AuSbV2O7 [C2], +3% biaxial strain in the (001) plane; PET-MAD-S 1.6+D3(BJ) (machine-learned potential); mean atomic volume: 14.8 A^3/atom
W3Mn3Pt2 [P-6m2], -1.5% biaxial strain in the (11-20) plane; GGA-PBE; density of states N(E) averaged over approximately EF ± 0.2 eV: 0.909 states/eV per atom; strain energy per atom: 8.473 meV atom⁻¹; ⟨σ∥⟩ (tension positive): -6.739 GPa
Na2O [Fm-3m], +4.5% shear strain between [001] and [110]; LDA; strain energy per atom: 2.526 meV atom⁻¹; τ_shear: 1.352 GPa
KSrCO3F [P-6m2], uniaxial ε_[0001] = +1.5%, ε⊥ = 0; r²SCAN; static dielectric constant: 10.3
Zr2Mo2C3Si [P63mc]; PET-MAD-S 1.6 (machine-learned potential); mean atomic volume: 12.9 A^3/atom
anatase TiO2 [I41/amd]; GGA-PBEsol; mass per unit volume: 3.896 g/cm^3; mean nearest-neighbour distance: 1.930 Å; lattice parameter a: 3.773 Å; cell parameter along the c axis: 9.565 Å; Ti-site bond length averaged over the 6 nearest neighbours: 1.948 Å; vs experimental value: density 3.894 g/cm³ (anatase, 298 K, X-ray density from lattice parameters), a = 3.79, c = 9.51 Å (anatase)
wurtzite AlSb [P63mc], -2.25% uniaxial strain along [0001], other dimensions held; HSE06@PBE; theoretical band gap Eg: 1.45 eV; vs experimental value: unstrained AlSb (phase not stated): band gap 1.6 eV (indirect, conduction minimum at X)
SiGe5P8 [Pm]; PET-MAD-S 1.6 (machine-learned potential); lowest zone-centre optic mode frequency (negative when imaginary): -127.8 cm-1
Ni2PdSn [Fm-3m]; GGA-PBE; N(EF): 0.617 states/eV per atom; average vF: 5.592 10⁵ m/s; elastic stiffness coefficient c11: 152.3 GPa; elastic stiffness coefficient c12: 161.5 GPa; elastic stiffness coefficient c44: 85.60 GPa
Sn4S7Se [R3m]; BLYP; enthalpy of formation: -0.37 eV/atom
Fe2PBr [P4mm], treated as non-magnetic; r²SCAN; density of states N(E) averaged over approximately EF ± 0.4 eV: 0.799 states/eV per atom
LuSbAs [C2]; vdW-DF-cx; theoretical band gap Eg: 0.00 eV
Sr2TiNbO6 [I4/m], +3% equibiaxial strain in (001); MACE-MPA-0 (machine-learned potential); strain energy per atom: 20.15 meV atom⁻¹; ⟨σ∥⟩ (tension positive): 8.079 GPa
SiO2 [I41/amd]; PET-MAD-S 1.6 (machine-learned potential); mean atomic volume: 8.5 A^3/atom; vs experimental value: SiO2 (P3221): volume 12.54 Å³/atom (diffraction)
cubic CdTe, -2% equibiaxial strain in (001); GGA-PBEsol; strain energy per atom: 3.834 meV atom⁻¹; ⟨σ∥⟩ (tension positive): -0.848 GPa
hcp Pt [P63/mmc]; LAK; density of states N(E) averaged over approximately EF ± 0.2 eV: 1.689 states/eV per atom; average vF: 4.138 10⁵ m/s
Ge2Si3 [C2/m], +1% equibiaxial strain in (001); r²SCAN; maximum distance from Si to its first-shell neighbors: 2.422 Å; out-of-plane strain ε⊥ for the (001) orientation: -0.564 %
Ag2PdAl [P3m1], at 2.5 GPa; GGA-PBEsol (remark: doubtful); average vF: 7.473 10⁵ m/s
NbTaTi2Si4 [Pmm2]; GGA-PBEsol; mass per unit volume: 6.744 g/cm^3; mean nearest-neighbour distance: 2.585 Å; lattice parameter a: 3.524 Å; length of lattice vector b: 7.537 Å; cell parameter along the c axis: 4.467 Å; Nb-site bond length averaged over the 12 nearest neighbours: 2.787 Å
RhPtPb4 [I422], +6.75% shear strain between [001] and [110]; r²SCAN; density of states N(E) averaged over approximately EF ± 0.2 eV: 0.551 states/eV per atom
AuO2 [Fd-3m]; GGA-PBE (remark: doubtful); density of states N(E) averaged over approximately EF ± 0.4 eV: 0.928 states/eV per atom
W2CSi [P-6m2]; GGA-PBEsol; mean atomic volume: 12.4 A^3/atom
RuCo3PtSi10 [Cm], at 12 GPa; r²SCAN; mean atomic volume: 12.7 A^3/atom
Pt2Pd2GeSi3 [Pm], -2.25% uniaxial strain along [010], other dimensions held; GGA-PBE; theoretical band gap Eg: 0.00 eV
RuCo3Si8 [R-3m], +1.2% equibiaxial strain in (0001); GGA-PBEsol; mean atomic volume: 13.2 A^3/atom
rhombohedral BaTiO3; GGA-PBEsol; modulus of rigidity (Hill average): 60.39 GPa; Young's modulus E in the Hill approximation: 155.9 GPa; elastic stiffness coefficient c11: 268.2 GPa; elastic stiffness coefficient c12: 79.67 GPa; elastic stiffness coefficient c13: 42.99 GPa; vs experimental value: BaTiO3 (P4mm): Young's modulus 110 GPa (298 K, poled ceramic); BaTiO3 (tetragonal, P4mm): shear modulus 67 GPa (polycrystal, 293 K, isotropic average from single-crystal data)
VSiC2 [P3m1], fixed MoSiC2 cell; PW91; density of states N(E) averaged over approximately EF ± 0.4 eV: 0.437 states/eV per atom; DOS spin polarization near EF: 17.99 %; maximum site-projected spin moment: 0.791 μB
TiGeSi [C2/c], +1.6% equibiaxial strain in (001); WC; theoretical band gap Eg: 0.00 eV
InAlBi2 [R-3m], +3% strain applied along the [0001] axis; r²SCAN; theoretical band gap Eg: 0.00 eV
BiSbSeTe2 [R3m], at 3 GPa; PET-MAD-S 1.6+D3(BJ) (machine-learned potential) (remark: without LO-TO splitting); ω_max(Γ): 181 cm-1
TaHfW2N4 [Pmm2], Pmm2-type order, 22% pairs of dissimilar atoms; r²SCAN; density of states N(E) averaged over approximately EF ± 0.4 eV: 0.260 states/eV per atom; relative energy vs. the Pmm2 ordering with 44% heteroatomic pairs: 55.41 meV atom⁻¹
BaHfFe2Si2 [P4mm], +0.8% equibiaxial strain in (100); GGA-PBE; cell parameter along the c axis: 7.918 Å; mass per unit volume: 6.435 g/cm^3; mean nearest-neighbour distance: 2.536 Å; minimum first-shell distance around Fe: 2.309 Å; maximum distance from Fe to its first-shell neighbors: 2.807 Å; out-of-plane strain ε⊥ for the (100) orientation: -0.340 %